vdW-DF3-opt2 run on LiNbO3-type zinc metatitanate (R3c, no. 161) finished: magnetic moment per atom = 0.0 μ_B/atom
r2SCAN+U run on CaCoF6 (R-3), temperature: 300, grain: 20 (remark: without scattering by spins) finished: lattice thermal conductivity along the most conductive direction at room temperature (BTE, r2SCAN+U) = 2.36 W/mK, average lattice thermal conductivity of the isotopically pure crystal at room temperature (BTE, r2SCAN+U) = 1.82 W/mK, κ_L along a at room temperature (BTE, r2SCAN+U) = 1.55 W/mK, lattice thermal conductivity along the b axis at room temperature (BTE, r2SCAN+U) = 1.55 W/mK, phonon thermal conductivity in the c direction at room temperature from the BTE with r2SCAN+U force constants = 2.36 W/mK
r²SCAN run on monoclinic Cd2 O6 Sb1 Sc1 (P21/c, no. 14) finished: density ρ = 6.79 g/cm3, E_compound − E_competing phases = -20 meV per atom, cohesive energy E_c = 4.66 eV/atom
an optimally tuned hybrid (PBE-based) run on monoclinic Ge1 O6 Si2 (C2/c, no. 15) finished: optimally tuned short-range exact-exchange fraction = 35.8 %, quadratic spread of the Wannier function used to tune the functional = 1.36 Å²
r²SCAN run on BaCuTe2 (P4/nmm) finished: enthalpy of formation = -1.1 eV/atom
r2SCAN+U run on monoclinic ferric arsenate (011) surface finished: ionisation energy = 7.6 eV
HSE06 run on monoclinic La3 Mg2 O9 Ta1 (P21/c, no. 14) finished: computed smallest direct gap = 5.27 eV, computed band-gap energy (incl. SOC) = 5.22 eV, density ρ = 6.89 g/cm3, E_compound − E_competing phases = 16 meV per atom [experiment: LaMg0.6667Ta0.3333O3 (alloy, perovskite): optical gap 4.6 eV (powder, diffuse reflectance)]
r2SCAN+rVV10, from the Fermi surface run on Ba2Rh2Sn (C2/c) finished: mean free-carrier plasma frequency ω_pl = 2.54 eV
r2SCAN+U run on Zn2Fe3GaO8 (R-3m) finished: largest atomic magnetic moment = 4.02 μ_B, J_s = 0.00 T, energy gain of the FM state over the most stable alternative spin configuration = -10 meV per magnetic atom
r²SCAN run on NaTi8O13 (R-3) finished: magnetic moment per atom = 0.0 μ_B/atom
HSE06 run on tetragonal As4 Cd1 Mg1 Si2 (I-4, no. 82) finished: HSE06 lattice thermal conductivity in the a direction at room temperature from the phonon BTE = 10.95 W/mK, HSE06 phonon thermal conductivity in the b direction at room temperature from Boltzmann transport theory = 10.95 W/mK, phonon thermal conductivity along c at room temperature from Boltzmann transport calculations with the HSE06 hybrid functional = 9.70 W/mK, κ-weighted median phonon MFP (HSE06, BTE, 300 K) = 277.2 nm, mean lattice contribution to the thermal conductivity at room temperature with all elements monoisotopic (Boltzmann equation, HSE06) = 10.73 W/mK, four-phonon scattering fraction for heat-carrying phonons at room temperature (BTE, HSE06) = 10.6 %
r2SCAN+U run on NiVF6 (R-3) finished: cell volume per atom = 12 Å3/atom
r2SCAN+U run on trigonal Ba1 F6 Ni2 (P-31m, no. 162) finished: density ρ = 4.48 g/cm3, E_compound − E_competing phases = 28 meV per atom
DD-r2SCANH run on monoclinic Ca2 N8 Si5 (Cc, no. 9) finished: energy by which the lowest direct gap exceeds the band gap with the DD-r2SCANH functional = 0.22 eV
r²SCAN run on BeSiSb2 (I-42d) finished: magnetic moment per atom = 0.0 μ_B/atom
r2SCANh run on monoclinic Ba1 Bi1 N1 O5 (Cm, no. 8) finished: computed smallest direct gap = 3.41 eV, density ρ = 5.53 g/cm3, E_compound − E_competing phases = -19 meV per atom
r²SCAN run on KMg2Al3Si2O10F2 (C2), (001) surface finished: ionisation energy = 6.0 eV
r²SCAN run on cubic Ca1 Cu4 In1 (F-43m, no. 216) finished: density ρ = 7.32 g/cm3, E_compound − E_competing phases = 22 meV per atom, cohesive energy E_c = 3.53 eV/atom, DOS(E_F) = 0.45 per eV per atom
PBEsol run on orthorhombic dicobalt germanide (Pnma, no. 62) finished: enthalpy of formation = -0.2 eV/atom
HSEsol run on monoclinic Mg1 Se3 Zn2 (Cc, no. 9) finished: computed energy band gap = 2.7 eV
HSE06, with r2SCAN's spin-orbit correction run on trigonal Hf1 La1 O6 Sb1 (P312, no. 149) finished: computed absorber energy bandgap (E_g) in the photodiode = 5.26 eV
r²SCAN run on tetragonal Be1 Ge1 P2 (001) surface (I-42d, no. 122) finished: surface energy γ = 1.2 J/m^2
r2SCAN, quasi-harmonic to first order run on cubic Ca1 Pd2 Sc1 (Fm-3m, no. 225) finished: r2SCAN-calculated average linear thermal expansivity at room temperature = 17.6 ppm/K, average linear thermal expansion coefficient from 300 to 1000 K calculated with r2SCAN = 18.1 ppm/K, r2SCAN Grüneisen parameter γ at room temperature = 2.184, (∂P/∂T)_V at room temperature (r2SCAN) = 4.54 MPa/K
PBEsol run on hexagonal C2 Ga1 Nb3 (P63/mmc, no. 194) finished: electron-phonon resistivity at 300 K = 47 μΩ cm
HSE06 run on rhombohedral Cl2 Cs1 K1 O8 (R-3m, no. 166) finished: computed energy band gap = 7.9 eV
HSE06 run on rhombohedral O2 Pd1 Rh1 (R-3m, no. 166) finished: density ρ = 8.42 g/cm3, E_compound − E_competing phases = -62 meV per atom
r²SCAN run on trigonal Mo4 Nb3 Ti2 (P-3m1, no. 164) finished: magnetic moment per atom = 0.0 μ_B/atom
r2SCAN+rVV10 run on rhombohedral Er2 Se1 Te1 (R-3m, no. 166) finished: bulk modulus B_0 = 81 GPa
r²SCAN run on monoclinic C2 V5 (20-1) surface (C2/c, no. 15) finished: surface energy γ = 3.0 J/m^2
anisotropic Eliashberg theory in PBEsol run on hexagonal Ge1 Pd1 Sc1 (P-62m, no. 189) finished: anisotropic Eliashberg T_c = 1.8 K [experiment: superconducting temperature 0.9 K (by resistivity and heat capacity, on a polycrystal)]
G₀W₀@PBEsol run on rhombohedral Mo6 Nb1 (R-3m, no. 166), start: PBEsol finished: electron lifetime at 2 eV (G0W0 on PBEsol) = 11.4 fs, inelastic mean free path λ for electrons at 2 eV from one-shot GW with a PBEsol starting point = 4.0 nm, PBEsol+G0W0 quasiparticle lifetime of holes 2 eV below the Fermi level = 12.0 fs, hole IMFP at 2 eV from PBEsol-based G0W0 = 5.1 nm, inelastic mean free path λ for electrons at 5 eV from one-shot GW with a PBEsol starting point = 1.2 nm
r²SCAN run on hexagonal C3 N3 Rh1 Sr3 (P63/m, no. 176) finished: density ρ = 3.97 g/cm3, E_compound − E_competing phases = -46 meV per atom, cohesive energy E_c = 5.54 eV/atom